At the HLE16 level, U2RbKO6 (space group No. 225) shows a lowest photon energy hν with α ≥ 10 μm⁻¹ of 1.681 eV, a 589 nm reflectivity of 21.94 %, a refractive index n (λ = 589 nm) of 2.578, an extinction coefficient k at 589 nm of 0.639, a refractive index n (λ = 193 nm) of 0.753 and an extinction coefficient k at 193 nm of 0.941.
At the HSE06+D3 level, SbOI (space group P4/nmm) shows a lowest photon energy hν with α ≥ 10 μm⁻¹ of 3.016 eV, a 589 nm reflectivity of 24.71 %, a refractive index n (λ = 589 nm) of 2.977, an extinction coefficient k at 589 nm of 0.000, a refractive index n (λ = 193 nm) of 1.686 and an extinction coefficient k at 193 nm of 2.029.
At the HSE level, AgInOS (space group P21/c) shows a lowest photon energy hν with α ≥ 10 μm⁻¹ of 2.859 eV, a 589 nm reflectivity of 21.05 %, a refractive index n (λ = 589 nm) of 2.648, an extinction coefficient k at 589 nm of 0.328, a refractive index n (λ = 193 nm) of 2.027 and an extinction coefficient k at 193 nm of 1.606.
At the DD-r²SCANH level, Pb5Sn3O8 (space group No. 107) (remark: doubtful) shows a lowest photon energy hν with α ≥ 10 μm⁻¹ of 3.632 eV.
At the HSE level, SnHf3Cd4O12 (space group No. 2) (+3% [001] uniaxial strain) shows a lowest photon energy hν with α ≥ 10 μm⁻¹ of 4.861 eV, a 589 nm reflectivity of 12.01 %, a refractive index n (λ = 589 nm) of 2.060, an extinction coefficient k at 589 nm of 0.000, a refractive index n (λ = 193 nm) of 2.542 and an extinction coefficient k at 193 nm of 0.468.
According to r²SCAN, Sc3O4At (space group P4/mmm) has a lowest photon energy hν with α ≥ 10 μm⁻¹ of 3.068 eV, a 589 nm reflectivity of 19.11 %, a refractive index n (λ = 589 nm) of 2.553, an extinction coefficient k at 589 nm of 0.000, a refractive index n (λ = 193 nm) of 2.312 and an extinction coefficient k at 193 nm of 1.306.
According to GGA-PBEsol, Zn6HgS7 (space group No. 160) has a lowest photon energy hν with α ≥ 10 μm⁻¹ of 2.824 eV, a 589 nm reflectivity of 23.02 %, a refractive index n (λ = 589 nm) of 2.829, an extinction coefficient k at 589 nm of 0.198, a refractive index n (λ = 193 nm) of 2.147 and an extinction coefficient k at 193 nm of 2.322.
According to SCAN0, SnIn2MgO6 (space group No. 164) has a lowest photon energy hν with α ≥ 10 μm⁻¹ of 3.898 eV, a 589 nm reflectivity of 11.37 %, a refractive index n (λ = 589 nm) of 2.018, an extinction coefficient k at 589 nm of 0.000, a refractive index n (λ = 193 nm) of 2.019 and an extinction coefficient k at 193 nm of 0.521.
According to GGA-PBEsol, MgPbP2 (space group I-42d) (+1.6% uniaxial strain along [001]) has a lowest photon energy hν with α ≥ 10 μm⁻¹ of 1.273 eV, a 589 nm reflectivity of 35.72 %, a refractive index n (λ = 589 nm) of 3.273, an extinction coefficient k at 589 nm of 1.453, a refractive index n (λ = 193 nm) of 1.352 and an extinction coefficient k at 193 nm of 2.341.
According to HSE, AlIn4P4Sb (space group No. 44) (biaxial ε_∥ = -1.5%, (001) plane) has a lowest photon energy hν with α ≥ 10 μm⁻¹ of 2.608 eV, a 589 nm reflectivity of 30.21 %, a refractive index n (λ = 589 nm) of 3.421, a refractive index n (λ = 193 nm) of 1.464 and an extinction coefficient k at 193 nm of 2.671.
At the GGA-PBEsol level, AlCu2BS4 (space group No. 1) shows a lowest photon energy hν with α ≥ 10 μm⁻¹ of 2.302 eV, a 589 nm reflectivity of 29.29 %, a refractive index n (λ = 589 nm) of 3.330, an extinction coefficient k at 589 nm of 0.293, a refractive index n (λ = 193 nm) of 2.416 and an extinction coefficient k at 193 nm of 1.964.
According to DD-r²SCANH, hexagonal LiO (space group No. 194) (+1.5% [1-100] uniaxial strain) has a lowest photon energy hν with α ≥ 10 μm⁻¹ of 7.471 eV, a 589 nm reflectivity of 4.892 %, a refractive index n (λ = 589 nm) of 1.568, an extinction coefficient k at 589 nm of 0.000, a refractive index n (λ = 193 nm) of 1.743 and an extinction coefficient k at 193 nm of 0.001.
According to rev-vdW-DF2, H4MnO2F2 (space group No. 12) (at the lattice parameters of H4CuO2F2) has a lowest photon energy hν with α ≥ 10 μm⁻¹ of 5.787 eV, a 589 nm reflectivity of 5.467 %, a refractive index n (λ = 589 nm) of 1.610, an extinction coefficient k at 589 nm of 0.005, a refractive index n (λ = 193 nm) of 1.617 and an extinction coefficient k at 193 nm of 0.311.
At the HSE level, TlCs3F6 (space group No. 139) shows a lowest photon energy hν with α ≥ 10 μm⁻¹ of 6.471 eV, a 589 nm reflectivity of 4.010 %, a refractive index n (λ = 589 nm) of 1.501, an extinction coefficient k at 589 nm of 0.000, a refractive index n (λ = 193 nm) of 1.749 and an extinction coefficient k at 193 nm of 0.141.
At the GGA-PBEsol level, CaTiAs2O8 (space group P-3) shows a lowest photon energy hν with α ≥ 10 μm⁻¹ of 3.277 eV, a 589 nm reflectivity of 14.63 %, a refractive index n (λ = 589 nm) of 2.239, an extinction coefficient k at 589 nm of 0.001, a refractive index n (λ = 193 nm) of 1.757 and an extinction coefficient k at 193 nm of 0.739.
At the r²SCAN level, CsClF6 (space group No. 166) shows a lowest photon energy hν with α ≥ 10 μm⁻¹ of 3.482 eV, a 589 nm reflectivity of 10.07 %, a refractive index n (λ = 589 nm) of 1.930 and an extinction coefficient k at 589 nm of 0.000.
At the evGW@r²SCAN level, cinnabar-type HgSe shows a lowest photon energy hν with α ≥ 10 μm⁻¹ of 2.895 eV, a 589 nm reflectivity of 30.02 %, a refractive index n (λ = 589 nm) of 3.417, an extinction coefficient k at 589 nm of 0.142, a refractive index n (λ = 193 nm) of 1.462 and an extinction coefficient k at 193 nm of 2.136. Measurements on HgSe (F-43m) find a refractive index of 3.46 (at 589 nm).
At the DD-RSH-CAM level, rhombohedral double perovskite TaBiBa2O6 shows a lowest photon energy hν with α ≥ 10 μm⁻¹ of 4.715 eV, a 589 nm reflectivity of 13.83 %, a refractive index n (λ = 589 nm) of 2.184, an extinction coefficient k at 589 nm of 0.000, a refractive index n (λ = 193 nm) of 3.014 and an extinction coefficient k at 193 nm of 1.070.
At the DD-PBE0 level, LiNaGeTeO6 (space group No. 146) (at the lattice parameters of NaLiTiTeO6) shows a lowest photon energy hν with α ≥ 10 μm⁻¹ of 6.842 eV, a 589 nm reflectivity of 6.759 %, a refractive index n (λ = 589 nm) of 1.703, an extinction coefficient k at 589 nm of 0.000, a refractive index n (λ = 193 nm) of 2.030 and an extinction coefficient k at 193 nm of 0.035.
According to GGA-PBEsol, Pb3Mg2S3Se2 (space group No. 166) has a lowest photon energy hν with α ≥ 10 μm⁻¹ of 2.141 eV, a 589 nm reflectivity of 41.75 %, a refractive index n (λ = 589 nm) of 4.610, an extinction coefficient k at 589 nm of 0.429, a refractive index n (λ = 193 nm) of 1.514 and an extinction coefficient k at 193 nm of 1.811.
According to r²SCAN+rVV10, ZnNaI3 (space group No. 12) has a lowest photon energy hν with α ≥ 10 μm⁻¹ of 3.561 eV, a 589 nm reflectivity of 13.77 %, a refractive index n (λ = 589 nm) of 2.180, an extinction coefficient k at 589 nm of 0.000, a refractive index n (λ = 193 nm) of 2.450 and an extinction coefficient k at 193 nm of 1.510.
At the revM11 level, Ga2Rb2As2O (space group No. 12) shows a lowest photon energy hν with α ≥ 10 μm⁻¹ of 6.419 eV, a 589 nm reflectivity of 11.61 %, a refractive index n (λ = 589 nm) of 2.034, an extinction coefficient k at 589 nm of 0.000, a refractive index n (λ = 193 nm) of 2.763 and an extinction coefficient k at 193 nm of 0.147.
At the HSE level, Cd2Sn2S3Se (space group No. 25) shows a lowest photon energy hν with α ≥ 10 μm⁻¹ of 2.293 eV, a 589 nm reflectivity of 25.68 %, a refractive index n (λ = 589 nm) of 3.024, an extinction coefficient k at 589 nm of 0.286, a refractive index n (λ = 193 nm) of 1.818 and an extinction coefficient k at 193 nm of 1.988.
At the r²SCAN level, γ-Ge3N4 (space group Fd-3m) (-2.4% biaxial strain in the (110) plane, other dimensions held) shows a lowest photon energy hν with α ≥ 10 μm⁻¹ of 4.718 eV, a 589 nm reflectivity of 18.23 %, a refractive index n (λ = 589 nm) of 2.490, an extinction coefficient k at 589 nm of 0.000, a refractive index n (λ = 193 nm) of 3.126 and an extinction coefficient k at 193 nm of 0.785. As measured, unstrained Ge3N4 (Fd-3m) has a refractive index of 2.4 (Brillouin scattering combined with laser ultrasonics).
According to r²SCAN, CoRb3H6 (space group No. 225) (+2.4% biaxial (111) strain at constant perpendicular cell length) has a lowest photon energy hν with α ≥ 10 μm⁻¹ of 4.307 eV, a 589 nm reflectivity of 9.939 %, a refractive index n (λ = 589 nm) of 1.921, an extinction coefficient k at 589 nm of 0.000, a refractive index n (λ = 193 nm) of 1.344 and an extinction coefficient k at 193 nm of 0.839.
According to SOGGA, MgCdTe2 (space group Amm2) (+3% uniaxial strain along [010]) has a lowest photon energy hν with α ≥ 10 μm⁻¹ of 2.459 eV, a 589 nm reflectivity of 27.57 %, a refractive index n (λ = 589 nm) of 3.197, an extinction coefficient k at 589 nm of 0.202, a refractive index n (λ = 193 nm) of 1.135 and an extinction coefficient k at 193 nm of 2.432.
According to HSE, Pt3Ti3GeSi2 (space group No. 44) has a lowest photon energy hν with α ≥ 10 μm⁻¹ of 2.642 eV, a 589 nm reflectivity of 41.87 %, a refractive index n (λ = 589 nm) of 4.666, an extinction coefficient k at 589 nm of 0.003, a refractive index n (λ = 193 nm) of 2.048 and an extinction coefficient k at 193 nm of 2.979.
According to HSE, chalcopyrite CdSiAs2 has a lowest photon energy hν with α ≥ 10 μm⁻¹ of 2.466 eV, a 589 nm reflectivity of 34.88 %, a refractive index n (λ = 589 nm) of 3.876, an extinction coefficient k at 589 nm of 0.172, a refractive index n (λ = 193 nm) of 1.671 and an extinction coefficient k at 193 nm of 2.555.
At the HSE level, Cs2AlGaC4O12 (space group P-1) (+2% uniaxial strain along [100]) shows a lowest photon energy hν with α ≥ 10 μm⁻¹ of 7.139 eV, a 589 nm reflectivity of 5.526 %, a refractive index n (λ = 589 nm) of 1.615, an extinction coefficient k at 589 nm of 0.000, a refractive index n (λ = 193 nm) of 1.862 and an extinction coefficient k at 193 nm of 0.018.
At the GGA-PBEsol level, ZrLa2CaO6 (space group No. 148) shows a lowest photon energy hν with α ≥ 10 μm⁻¹ of 4.590 eV, a 589 nm reflectivity of 15.12 %, a refractive index n (λ = 589 nm) of 2.272, an extinction coefficient k at 589 nm of 0.000, a refractive index n (λ = 193 nm) of 2.190 and an extinction coefficient k at 193 nm of 1.215.
At the HSE level, Zn3CdO4 (space group No. 166) shows a lowest photon energy hν with α ≥ 10 μm⁻¹ of 3.645 eV, a 589 nm reflectivity of 13.71 %, a refractive index n (λ = 589 nm) of 2.176, an extinction coefficient k at 589 nm of 0.001, a refractive index n (λ = 193 nm) of 2.192 and an extinction coefficient k at 193 nm of 0.688.
According to mBJ, PdGeS (space group No. 29) has a lowest photon energy hν with α ≥ 10 μm⁻¹ of 1.096 eV, a 589 nm reflectivity of 52.31 %, a refractive index n (λ = 589 nm) of 5.005, an extinction coefficient k at 589 nm of 2.433, a refractive index n (λ = 193 nm) of 1.458 and an extinction coefficient k at 193 nm of 1.760.